First-principles data

Compound; Symmetry; Case; Theory; Remark; Result
La₇PdNb₂₄O₇₂; P1, No. 1; -; r2SCAN; -; ΔEf -3.02 eV/atom
(331̄)-oriented PbCd₁₁(CN₂)₁₂ surface; C2/m, No. 12; -; r2SCAN; -; E_vac − E_VBM 5.05 eV
Na₂₄Er₇SbBr₄₈; P1̄, No. 2; -; HSE06; 4f levels left out; calculated bandgap 4.10 eV
Ta₂Mo; I4/mmm, No. 139; -; r2SCAN; -; incompressibility 224 GPa
(012)-oriented YNbN₂ surface; Pnma, No. 62; -; r2SCAN; -; E_vac − EF 2.68 eV
(123̄2)-oriented K₄MgBr₆ surface; R3̄c, No. 167; -; r2SCAN+rVV10; -; surface energy σ 0.29 J/m^2
Rb₂HgGeTe₄; I4̄2m, No. 121; -; HSE06; -; calculated bandgap 1.07 eV
Ni₄PdPt₃; P4/mmm, No. 123; -; r2SCAN; -; "highest magnetic moment on any atom 0.96 μB; magnetisation μ0M 0.57 T; magnitude of the spin polarisation of the Fermi-level density of states 65 %; ferromagnetic stabilization energy relative to the lowest competing magnetic order 40 meV per magnetic atom"
pyrochlore lutetium stannate; -; -; PBEsol ΔSCF, scaled to measurement; -; estimated position of the lowest-energy 4f–5d absorption of trivalent cerium 3.14 eV
BaBi₂O₆; P3̄1m, No. 162; V_O center; the study of a defect (r2SCAN, against HSE06's band edges); -; O vacancy formation energy under O-poor conditions with the Fermi level at mid-gap 0.83 eV
Mg₈Cd₁₆Zn₇MnSe₃₂; I4̄, No. 82; -; r2SCAN+rVV10; the magnetic order is undecided; "highest magnetic moment on any atom 4.28 μB; magnetisation μ0M 0.03 T; ferromagnetic stabilization energy relative to the lowest competing magnetic order 0.0 meV per magnetic atom"
Mg2VN3; Cmc21; -; r2SCAN; -; "equilibrium crystal shape (ECS) flatness 1.21; Wulff area ratio A_{hkl}/A_total for the dominant form 35 %; Wulff-shape surface energy Σγ_hkl A_hkl/ΣA_hkl 1.693 J/m^2; formation energy of a 5-nanometer particle -0.989 eV/atom"
Cu₂CdGeTe₂Se₂; C2, No. 5; Coᵢ center; the study of a defect (r2SCAN+rVV10, against HSE06's band edges); -; "formation energy of the defect with the Fermi level at mid-gap, under growth conditions that favour it 2.35 eV; interstitial formation energy at mid-gap (elemental reference) 1.75 eV"
MnV₂TeO₇; P1̄, No. 2; -; r2SCAN; -; ΔEf -2.14 eV/atom
barium cobalt orthosilicate (BaCoSiO₄); P6₃, No. 173; -; HSEsol; the magnetic order is undecided; "highest magnetic moment on any atom 2.48 μB; magnetisation μ0M 0.00 T; ferromagnetic stabilization energy relative to the lowest competing magnetic order -2 meV per magnetic atom"
ZnGaPS; Pmm2; (010) surface; HSE06, as a correction to r2SCAN+rVV10; from the mean of two faces 0.7 eV apart; "HSE06 ionisation potential (IP) 5.74 eV; electron affinity χ of the lowest-energy surface calculated with HSE06 4.00 eV"
KGd₂CuSe₄; Cmcm, No. 63; neutral V_Se center, Se-rich chemical potentials; r2SCAN+rVV10; -; E_form 3.79 eV
(103)-oriented SrIr₂Ge₂ surface; I4/mmm, No. 139; -; LDA; -; surface energy σ 1.39 J/m^2
CuSbTe; C2/m, No. 12; -; rev-vdW-DF2; -; "surface energy of the most stable facet and termination 0.18 J/m^2; work function Φ for the most stable facet and termination 4.13 eV"
LaNiAs; P6₃/mmc, No. 194; -; r2SCAN+rVV10; -; mean atomic volume 20.3 Å³ per atom
PbSb2O6-type calcium metaantimonate; P3̄1m, No. 162; -; r2SCAN; -; calculated lowest direct bandgap 4.01 eV
Nd₂As₄O₉; P1̄, No. 2; -; HSE06; 4f levels left out; calculated bandgap 4.52 eV
Nd₃ZnO; Cmcm, No. 63; -; r2SCAN+rVV10; 4f moments left out; net magnetic moment μ 0.00 μ_B/atom
AlTi4N3; P63/mmc; face: (1 0 0); r2SCAN; -; "surface energy γ of the (100) face with its energetically favored termination 1.92 J/m^2; work function of the most stable (100) termination 3.48 eV"
NiIrO₄; Cmmm, No. 65; face: (3 1 1); r2SCAN, with faces that a learned potential relaxed and DFT didn't; -; energy of formation of a 5 nm nanocrystal based on surface slabs optimised with an ML potential instead of DFT -0.845 eV/atom
(NO2)8NbSb7F48; Immm; -; optB86b-vdW; -; ΔEf -1.76 eV/atom
Gd₇LuGa₈O₂₄; Cm, No. 8; -; r2SCAN; -; ΔEf -2.94 eV/atom
(112)-oriented Eu₄In₂N surface; I4₁/amd, No. 141; -; r2SCAN; -; surface energy σ 0.74 J/m^2
InTe3; Cmcm; -; HSE06; -; calculated bandgap 0.00 eV
HgCd₂Se₃; Cc, No. 9; neutral V_Se center, Se-rich chemical potentials; r2SCAN+rVV10; -; E_form 2.02 eV
Ca₂Si₅N₈; Cc, No. 9; -; r2SCAN's harmonic phonons, and in part a learned potential's expansion of a structure that it relaxed and DFT didn't; -; "zero-point renormalisation (ZPR) of the bandgap using r2SCAN phonons -476 meV; ΔEg(300 K) vs. the clamped-nuclei gap (r²SCAN phonons) -566 meV; temperature coefficient of the bandgap dE_g/dT around 300 K using r2SCAN phonons -0.542 meV/K"
Na3ScBr6; P-31c; -; r2SCAN+rVV10; -; calculated bandgap 3.79 eV